Computed values

HSE06+D3 run on C2H4O2SSe in Pc, -3% uniaxial strain along [010] finished: a-axis lattice constant = 5.714 Å, lattice parameter b = 5.247 Å, c lattice constant = 8.974 Å, density = 2.409 g/cc, average nearest-neighbor distance = 1.277 Å, shortest bond length from O to its first coordination sphere = 1.431 Å [observed: C2H4O2SSe (Pc): a = 5.62, b = 5.429 Å (single crystal, 173 K, single-crystal X-ray diffraction, on the paper's own axes)]
r2SCAN run on orthorhombic PdSiTe in Pca2_1, orthorhombic, ε_biax = +3% in the (100) plane, all other strains zero finished: average nearest-neighbor distance = 2.517 Å, shortest bond length from Te to its first coordination sphere = 2.635 Å, maximum distance from Te to its first-shell neighbors = 2.945 Å
HSE06@PBE run on monoclinic AlB2N3 in C2/m, monoclinic, under 1.5 GPa pressure finished: theoretical smallest valence-to-conduction band gap at the same k-point = 4.565 eV
PET-OMAD-S (machine-learned potential) run on orthorhombic ZrCuAl in Imma, orthorhombic, +3% uniaxial deformation along [010] finished: strain energy per atom = 7.420 meV/atom, tension-positive uniaxial stress = 4.932 GPa
r2SCAN run on triclinic KGaBr6 in P1, triclinic finished: density = 3.245 g/cc, average nearest-neighbor distance = 2.498 Å, a-axis lattice constant = 6.353 Å, lattice parameter b = 6.653 Å, c lattice constant = 7.336 Å, mean distance between the potassium site and the 10 closest atoms = 3.634 Å
PBEsol run on Co4N in Pm-3m, at 16 GPa finished: DOS within ~0.2 eV of E_F = 1.319 states/eV per atom, spin polarization near E_F = -73.83 %, maximum spin magnetic moment on a single atom = 1.868 μ_B [observed: Co4N (Pm-3m): ordered moment = 1.75 μB (film, for Co, 17 K, polarised neutron reflectivity at 0.5 T)]
HSE06 run on orthorhombic Hg3ZnTe4 in Fmm2, orthorhombic finished: theoretical E_g = 0.4 eV
PBEsol run on cubic AuAsF6 in Fm-3m, cubic finished: E_form = -1.6 eV/atom
PET-MAD-S 1.6 (machine-learned potential) run on trigonal BaYCu2Ga2 in P-3m1, trigonal finished: B_0 = 60 GPa
r2SCAN+rVV10 run on rhombohedral Ni2AuSn4 in R-3m, rhombohedral, under 16 GPa pressure finished: theoretical E_g = 0.0 eV
PBEsol+D3(BJ) run on Li2BaSiO4 in I-42m, +2% biaxial strain in the (100) plane finished: volume = 12 A^3/atom [observed: unstrained Li2BaSiO4 (P63cm): volume = 12.55 Å³/atom (298 K, diffraction)]
PET-OMAD-S (machine-learned potential) run on orthorhombic HfZr3Mo2Si4 in Amm2, orthorhombic, biaxial ε_∥ = +2%, (001) plane finished: strain energy per atom = 11.81 meV/atom, mean in-plane normal stress in the tension-positive convention = 5.554 GPa
SCAN+rVV10 run on monoclinic Au2AgSn6 in C2/m, monoclinic (remark: doubtful: it includes the strain energy of another functional's geometry) finished: E_form = 0.0 eV/atom
optPBE-vdW run on Cr2GaC MAX phase in P6_3/mmc, hexagonal, biaxial ε_∥ = -2%, (0001) plane finished: volume = 11 A^3/atom
r2SCAN run on monoclinic Sr2CrSbO6 in C2/m, monoclinic, up-up-down magnetic order finished: magnetization M = 0.1 μB/atom
PBEsol run on orthorhombic Ta3C4 in Immm, orthorhombic (remark: doubtful: the cell's symmetry or starting geometry may have kept it from a lower structure) finished: DOS within ~0.2 eV of E_F = 0.381 states/eV per atom
PBEsol run on tetragonal Pt5InGe in P4/mmm, tetragonal finished: E_form = -0.4 eV/atom
SevenNet-l3i5 (machine-learned potential) run on CdHfF6 in P3 finished: volume = 18 A^3/atom
r2SCAN run on Pb3Hg2S4Te in R3m finished: volume = 26 A^3/atom
PBEsol run on scheelite-type SrZnF4, biaxial ε_∥ = +0.5%, (100) plane finished: theoretical E_g = 5.1 eV
PBEsol run on cubic Ti3Al in Pm-3n, cubic finished: longitudinal wave speed c_L in a polycrystal = 6.652 km s⁻¹, speed of sound (shear waves, polycrystal) = 3.570 km s⁻¹, elastic Debye temperature θ_D = 469.0 K [observed: Ti3Al (P63/mmc): Debye temperature = 495 K (polycrystal, calorimetric, specific heat)]
SevenNet-l3i5 (machine-learned potential) run on Au12Bi3Sb in Fmm2 (remark: doubtful: it relaxed to a cell whose proportions differ from the given one's by over 8%) finished: E_form = 0.0 eV/atom
MVS run on hexagonal Zr6CrSb2 in P-62m, hexagonal, -1% uniaxial deformation along [1-100] finished: DOS within ~0.2 eV of E_F = 0.846 states/eV per atom
OFR2 run on cubic Pu in Fm-3m, cubic (remark: not the ground state) finished: magnetization M = 4.1 μB/atom
HSE06 run on tetragonal FeCo2Rh in I-4m2, tetragonal (remark: doubtful: it relaxed to a cell whose proportions differ from the given one's by over 8%) finished: magnetization M = 2.0 μB/atom
HSE06 run on orthorhombic Mn2Fe4CoNi5 in Pmm2, orthorhombic finished: magnetization M = 2.0 μB/atom
LDA run on CdCl2, 2D sheet finished: ionization energy = 8.2 eV
evGW0@r2SCAN run on orthorhombic SrAu2GeO4 in I222, orthorhombic finished: theoretical E_g = 1.6 eV
SevenNet-l3i5 (machine-learned potential) run on CdBH5 in C2/c finished: volume = 11 A^3/atom
PBEsol run on tetragonal Mn5ZnGa4 in P4/mmm, tetragonal, ε_biax = +2.4% in the (001) plane, all other strains zero finished: theoretical E_g = 0.0 eV
r2SCAN run on tetragonal MgCd2ZnSe4 in P-42m, tetragonal finished: B_0 = 54 GPa
WC run on trigonal Mn2MoS4Se2 in P3m1, trigonal finished: DOS within ~0.2 eV of E_F = 0.419 states/eV per atom, spin polarization near E_F = 72.40 %, maximum spin magnetic moment on a single atom = 1.257 μ_B